As measured, SrTiO3 (I4/mcm) has a band gap of 3.22 eV (perovskite, single crystal, 8 K, photoluminescence). When tetragonal SrTiO3 (space group #140) is calculated with DFT (LDA), the calculated widest gap in the density of states around EF is 1.803 eV and the calculated highest occupied to lowest unoccupied eigenvalue gap is 1.803 eV.